First-principles data

Q: What does HSE06 give for tetragonal Al2InPo4Tl [I422]?
A: The V/N is 33.3 Å3/atom.

Q: What does r2SCAN give for Ag2ZnO4 [Fd-3m]?
A: The V/N is 12.4 Å3/atom.

Task: estimate the PBEsol result for rhombohedral GeSb2Se2Te2 [R-3m].
Answer: V/N 26.0 Å3/atom

Task: estimate the HSE06 result for rhombohedral LuOPZn [R-3m] ([0001] axis strained uniaxially by -1.2%).
Answer: V/N 15.9 Å3/atom

Task: estimate the r2SCAN+rVV10 result for orthorhombic Co3Ni2PtW2 [Pmm2].
Answer: V/N 12.0 Å3/atom

Task: estimate the PET-OMat-S (machine-learned potential) result for cubic Au3Mo4O12 [Im-3] ((001) plane strained biaxially by -2%).
Answer: V/N 12.3 Å3/atom

Task: estimate the MACE-MPA-0 (machine-learned potential) result for NbMnGaC [P-6m2].
Answer: V/N 12.6 Å3/atom

Task: estimate the PBEsol result for trigonal C6Ge3HfTa2 [P3m1].
Answer: V/N 13.3 Å3/atom

Q: What does rev-vdW-DF2 give for rhombohedral Bi2TeZn [R3m]?
A: The V/N is 34.1 Å3/atom.

Q: What does PBEsol give for Ti6RhCu [Pmmm]?
A: The V/N is 15.3 Å3/atom.

Task: estimate the r2SCAN+D3(BJ) result for trigonal Hf2S2Se4V [P-3m1] ([0001] axis strained uniaxially by -0.8%).
Answer: V/N 22.5 Å3/atom

Q: What does MEAM (force field) give for orthorhombic Co5Ti3 [Cmmm]?
A: The V/N is 12.2 Å3/atom.

Task: estimate the r2SCAN result for antifluorite dimagnesium germanide.
Answer: V/N 21.4 Å3/atom

Task: estimate the MACE-MPA-0 (machine-learned potential) result for monoclinic Cu2Ni7 [C2/m].
Answer: V/N 11.1 Å3/atom

Q: What does r2SCAN+D4 give for triclinic C4N5S3 [P-1]?
A: The V/N is 13.6 Å3/atom.
In experiments on C4N5S3 (P-1), the volume is 13.91 Å³/atom (293 K, diffraction).

Task: estimate the rev-vdW-DF2 result for cubic O2P [Im-3].
Answer: V/N 14.8 Å3/atom

Task: estimate the HSE06 result for rhombohedral CuPd2Sn4 [R-3m] ((11-20) plane strained biaxially by +1%).
Answer: V/N 21.0 Å3/atom

Task: estimate the vdW-DF-cx result for rhombohedral Ta2W3 [R-3m] ([0001] axis strained uniaxially by -4.5%).
Answer: V/N 16.2 Å3/atom

Task: estimate the PBEsol result for cubic Hg3PbTe4 [P-43m].
Answer: V/N 37.6 Å3/atom

Q: What does r2SCAN give for monoclinic Al6CuRu2 [C2/c] ([010] axis strained uniaxially by -0.5%)?
A: The V/N is 16.4 Å3/atom.

Q: What does GFN1-xTB (tight binding) give for tetragonal In7N2P5 [I-4m2]?
A: The V/N is 23.8 Å3/atom.

Task: estimate the PBEsol result for orthorhombic Al4NbPt2W2 [C222] (2 GPa).
Answer: V/N 15.2 Å3/atom

Task: estimate the MACE-MPA-0+D3(BJ) (machine-learned potential) result for triclinic C8H9NOS [P-1] (3 GPa).
Answer: V/N 9.3 Å3/atom
In the lab, C8H9NOS (P-1) at ambient pressure shows a volume of 10.35 Å³/atom (223 K, diffraction).

Q: What does PBEsol give for tetragonal BrINa2 [P4/mmm]?
A: The V/N is 29.7 Å3/atom.